DFT results

LiCoF<sub>4</sub> in P2<sub>1</sub>/c by DFT-PBE (remark: not the ground state) => highest spin magnetic moment among all atomic sites 2.941 μ_B; vs expt.: ordered moment = 3.62 μB (for Co, at 2 K, by neutron diffraction, on a powder)
SiO<sub>2</sub> in Cc by DFT (r2SCAN) => unit-cell parameter a 5.077 Å, b lattice parameter 8.609 Å, cell length c 8.272 Å, theoretical density 2.209 g cm⁻³, average distance from each atom to its closest neighbor 1.608 Å, lattice angle β of the conventional cell 92.04 °; vs expt.: a = 18.49, b = 4.991 Å (single crystal, single-crystal X-ray diffraction, on the paper's own axes), density = 2.26 g/cm³ (low tridymite (monoclinic))
Ti<sub>2</sub>GaAs<sub>3</sub> in P-6m2, P<sub>As</sub> center (next to 3 Ga and 3 Ti), 1 in 12 by DFT (r2SCAN) => substitution energy -0.11 eV
(010)-oriented PdNiGe<sub>2</sub> surface in P2<sub>1</sub>/m, 5.2 Å film by MACE-MPA-0 (machine-learned potential) => surface energy σ 1.15 J/m2
(001)-oriented cotunnite-type ThS<sub>2</sub> surface, 4.3 Å film by PBE0 => electron affinity (EA) 3.06 eV
In2Ga4ScAlO12 in P1 by DFT-PBE (remark: doubtful: it includes the strain energy of another functional's geometry) => excess enthalpy over a mechanical mixture of Cm InGa<sub>2</sub>AlO<sub>6</sub> and Cm InGa<sub>2</sub>ScO<sub>6</sub> 5.586 meV atom⁻¹
TiNbRu4Al2 in R-3m, (10-10) surface, 5.0 Å film by PET-OMat-S (machine-learned potential) => surface energy σ 2.62 J/m2
SnS<sub>2</sub>, 2D form by DFT (LDA) => ionization potential 6.88 eV
alpha-quartz GeO<sub>2</sub> in P3<sub>2</sub>21 by DFT-PBEsol => volume per atom 13.5 Å3/atom; vs expt.: volume = 13.53 Å³/atom (diffraction)
In<sub>2</sub>Cu in Fm-3m, Vac<sub>In</sub><sup>×</sup> center, 24-atom cell, Cu-rich by SevenNet-0 (machine-learned potential) => formation energy E<sub>f</sub> 0.99 eV
(110)-oriented Heusler LiPd<sub>2</sub>Ge surface, 6.4 Å film by DFT (LDA) => WF 4.30 eV
V<sub>4</sub>Co<sub>4</sub>Sn<sub>3</sub>Si in P-43m by DFT-PBE => formation energy per atom -0.22 eV/atom
TaNb<sub>3</sub>N<sub>4</sub> in P-6m2, Mo<sub>Ta</sub> center, 1 in 4 by DFT-PBE => DOS within ~0.4 eV of E<sub>F</sub> 0.102 states/eV per atom
(001)-oriented rocksalt TaC surface, 8.9 Å film by DFT-PBE => DOS within ~0.2 eV of E<sub>F</sub> 0.299 states/eV per atom
rocksalt LiCl in Fm-3m, Se<sub>Cl</sub> center, 1 in 27 by PBE+D3 => total spin moment m<sub>s</sub> of the cell 1 μ_B, highest spin magnetic moment among all atomic sites 0.653 μ_B
(001)-oriented Al<sub>4</sub>GeO<sub>8</sub> surface in C2/m, 7.6 Å film by DFT-PBEsol => surface energy σ 1.51 J/m2
In<sub>2</sub>Ga<sub>2</sub>SSe<sub>3</sub> in P3m1, In<sub>i</sub><sup>×</sup> center, under -0.5% of biaxial strain in the (0001) plane, 32-atom cell, from the pure elements by PET-MAD-S 1.6+D3(BJ) (machine-learned potential) => formation energy E<sub>f</sub> 1.26 eV
(11-20)-oriented wurtzite AlN surface, 7.8 Å film by SCAN => ionization potential 5.90 eV; vs expt.: AlN (P63mc): ionisation energy = 9.5 eV (air-exposed epitaxial film, unchanged after sputter and anneal, synchrotron ARUPS)
CaAg in Cmcm, Ca<sub>i</sub><sup>×</sup> center, 24-atom cell by DFT-PBE => DOS within ~0.4 eV of E<sub>F</sub> 0.585 states/eV per atom
normal spinel MgIn<sub>2</sub>O<sub>4</sub> by AM05 => m<sub>e</sub>* 0.24 mₑ
θ-Al2O3 in C2/m, neutral Al vacancy (6-fold site), 30-atom cell by HSE06+D3(BJ) => calculated largest energy gap near the Fermi level 4.830 eV, calculated electronic gap between occupied and empty levels 0.811 eV, total spin moment m<sub>s</sub> of the cell 3 μ_B, highest spin magnetic moment among all atomic sites 0.645 μ_B; vs expt.: undoped Al2O3 (θ, C2/m): band gap = 7.4 eV
RhPt in R-3m, O<sub>i</sub><sup>×</sup> center, 32-atom cell, Pt-rich by DFT-PBEsol (remark: doubtful) => formation energy E<sub>f</sub> 2.31 eV
CuPt-ordered Ga<sub>2</sub>AsSb in R3m by PBE+D3(BJ) (remark: doubtful) => DOS within ~0.2 eV of E<sub>F</sub> 0.023 states/eV per atom
GeC in P-6m2, 2D form, 3 layers by HSE06@PBE => calculated E<sub>gap</sub> 2.23 eV